DFT results

PBEsol predicts that Fe2B2O5 (P-1, triclinic) (remark: in its own antiferromagnetic order) has a total magnetic moment per atom of 0.00 μ_B/atom.
B3LYP predicts that CuInTe2 (I-42d) has a V/N of 32.4 Å³/atom. As measured, CuInTe2 (I-42d) has a volume of 29.33 Å³/atom (diffraction).
RPBE gives BiBa6B3S12 (P21/c, monoclinic) (remark: it relaxed far from the starting structure) a V/N of 28.2 Å³/atom. As measured, it has a volume of 25.68 Å³/atom (293 K, diffraction).
revPBE+D3 gives CuCa2O3 (Immm, orthorhombic) a spin moment per Cu atom of 0.26 Bohr magnetons. When CuCa2O3 (Immm) is measured, the ordered moment is 0.09 μB (quasi one-dimensional corner-sharing Cu-O chain structure, single crystal, for Cu, zero-field muon spin relaxation).
optB88-vdW predicts that 312 MAX phase Ti3GeC2 has a formation enthalpy of -0.92 eV per atom.
HSEsol gives spinel Cr2CoO4 (Fd-3m, cubic) a calculated minimum direct band gap of 3.72 eV. In the lab, it shows a band gap of 2.5 eV (single crystal, 10 K, optical conductivity onset from reflectivity).
r2SCAN0 gives NaI (Fm-3m, cubic) a transverse optical phonon frequency at the Γ point of 115 cm^-1. Experimentally, it has a zone-centre TO phonon of 117 cm⁻¹ (infrared reflectivity oscillator fit).
r2SCAN gives orthorhombic ZrCaO3 (Pnma, orthorhombic) a calculated band gap of 4.58 eV.
LDA predicts that rock-salt EuSe (Fm-3m) (remark: the same as without the splitting, since it is a metal in LDA) has a highest Γ-point phonon frequency including LO-TO splitting of 160 cm^-1. Measurements on EuSe (Fm-3m) find a zone-centre LO phonon of 182 cm⁻¹ (face centered cubic).
PBE gives Au2Hf (I4/mmm, tetragonal) a formation enthalpy of -0.57 eV per atom.
PBE0 predicts that pyrite-type OsS2 has a V/N of 14.7 Å³/atom. As measured, it has a volume of 14.79 Å³/atom (diffraction).
r2SCAN predicts that half-Heusler ZnLiP has a formation enthalpy of -0.66 eV per atom.
PBEsol gives rocksalt CaO an elastic tensor component C33 of 228 GPa, an elastic tensor component C44 of 77.3 GPa and an elastic tensor component C66 of 77.3 GPa. Experiment gives it a C44 of 80.6 GPa (cubic).
r2SCAN+D3 gives V5Ge3 (I4/mcm, tetragonal) an a of 9.514 Å and a cell parameter along the c axis of 4.785 Å. In experiments on it, a = 9.55, c = 4.83 Å (W5Si3 type).
DD-r2SCANH with spin-orbit coupling predicts that rutile SnO2 (structure relaxed at the r²SCAN level) has a calculated band gap of 3.97 eV. In experiments on it, the band gap is 3.6 eV (300 K, optical).
r2SCAN+rVV10 predicts that ilmenite (TiFeO3) has a total magnetic moment per atom of 0.80 μ_B/atom.
revPBE+D3 gives olivine-type Cd2GeO4 (Pnma) a calculated band gap of 1.24 eV. Experimentally, Cd2GeO4 (Pnma) has a band gap of 3.15 eV (indirect).
r2SCAN gives Ti4O7 (P-1, triclinic) a formation enthalpy of -3.25 eV per atom. Experiment gives it a formation enthalpy of -3404.5 kJ/mol (single crystal, 298.15 K, 3rd law equilibria).
r2SCAN predicts that antifluorite Be2C has a V/N of 6.7 Å³/atom. Measurements on Be2C (Fm-3m) find a volume of 6.77 Å³/atom (diffraction).
PBEsol, Reuss's bound at 300 K, on the crystal relaxed again in that predicts that cubic SrCl2 has a B_0 of 35 GPa. Experiment gives it a bulk modulus of 34.3 GPa.
r2SCANh predicts that AuI (P42/ncm, tetragonal) has a calculated band gap of 2.75 eV.
HSEsol predicts that ZnBaF4 (Cmc21, orthorhombic) has an a of 4.143 Å, a unit-cell parameter b of 14.508 Å and a cell parameter along the c axis of 5.814 Å. In the lab, ZnBaF4 (Cmc21) shows a = 4.204, b = 14.573, c = 5.848 Å (290 K, diffraction, on the paper's own axes).
B3LYP gives GdSi (Pnma) a spin moment per Gd atom of 7.14 Bohr magnetons.
PBE gives marcasite FeTe2 (Pnnm) a total magnetic moment per atom of 0.00 μ_B/atom.